First-principles data

Within PBEsol+D3, CdLi2GeSe2Te2 in Fmm2 ((010)-plane biaxial strain: +2%) is found to have a mean atomic volume of 26.9 Å^3/atom.
Within HSE, BaIrH6 in R-3m is found to have a mean atomic volume of 12.1 Å^3/atom.
Within PET-OMat-S (machine-learned potential), TiHfSi in P4/nmm is found to have a mean atomic volume of 17.3 Å^3/atom.
Au2Y3Si in P4/mmm was studied in r²SCAN, where its mean atomic volume equals 22.7 Å^3/atom.
ThO2 (thorium(IV) oxide) in Fm-3m was studied in SCAN, where its mean atomic volume equals 14.6 Å^3/atom. As measured, it has a volume of 14.63 Å³/atom (diffraction).
Within r²SCAN, Zn4Pt2Ba in I4/mmm is found to have a mean atomic volume of 17.5 Å^3/atom.
Within MACE-MPA-0 (machine-learned potential), Cu3C in P6322 is found to have a mean atomic volume of 11.2 Å^3/atom.
Mo3Nb5 in P4/mmm (pressurized to 3 GPa) was studied in HSE12s, where its mean atomic volume equals 16.5 Å^3/atom.
Within DFT-LDA, LiAlO2 in I41/amd is found to have a mean atomic volume of 7.7 Å^3/atom. Measurements on LiAlO2 (P41212) find a volume of 10.43 Å³/atom (345 K, diffraction).
Ge4SSe2Te in P4/mmm was studied in GGA-PBEsol, where its mean atomic volume equals 22.1 Å^3/atom.
alpha-SnS in Pnma (at 1.5 GPa) was studied in r2SCAN+rVV10, where its mean atomic volume equals 23.5 Å^3/atom. As measured, SnS (Pnma) at ambient pressure has a volume of 24.19 Å³/atom (diffraction).
AuPd in R-3m was studied in r2SCAN+D3(BJ)-ATM, where its mean atomic volume equals 16.1 Å^3/atom.